{"formula": "MnPtSe4", "sg": "C2/m, No. 12", "xc": "r2SCAN+rVV10", "magnetic moment [μB/atom]": 0.52}
{"formula": "SiC (silicon carbide)", "sg": "Cmmm, No. 65", "xc": "DFT-r2SCAN", "average volume per atom [Å3/atom]": 14.5, "experimental value": "SiC (R3m): volume = 10.36 Å³/atom (diffraction)"}
{"formula": "ZrSnGe2O8", "sg": "Cmmm", "case": "1 + 1 superlattice", "xc": "DFT-r2SCAN", "formation energy per atom [eV/atom]": -2.26}
{"formula": "CaMnO2", "sg": "P4/mmm, No. 123", "case": "1/1 SL", "xc": "DFT-r2SCAN", "remark": "not the ground state", "magnetic moment [μB/atom]": 1.25}
{"formula": "AlNbPd2", "sg": "P63/mmc, No. 194", "xc": "MS-PBEl", "DOS within ~0.4 eV of E_F [states/eV per atom]": 0.573}
{"formula": "Ba3GeO", "sg": "Pm-3m, No. 221", "xc": "DFT-HSE06", "computed E_gap [eV]": 0.00, "experimental value": "Ba3GeO (orthorhombic inverse perovskite, Pnma): band gap = 0.58 eV (ceramic, 300 K, diffuse reflectance)"}
{"formula": "ordered Ba0.5Sr0.5AuAs", "sg": "P-6m2, No. 187", "case": "2/2 SL", "xc": "DFT-PBEsol", "589 nm reflectivity [%]": 50.78, "refractive index n (λ = 589 nm)": 3.975, "k at 589 nm": 2.748, "refractive index n (λ = 193 nm)": 1.555, "k at 193 nm": 1.651}
{"formula": "AgCuLa4Pd4", "sg": "Pmmm, No. 47", "case": "1/1 SL", "xc": "DFT-r2SCAN", "average distance between Cu and its 2 nearest neighbours [Å]": 2.626}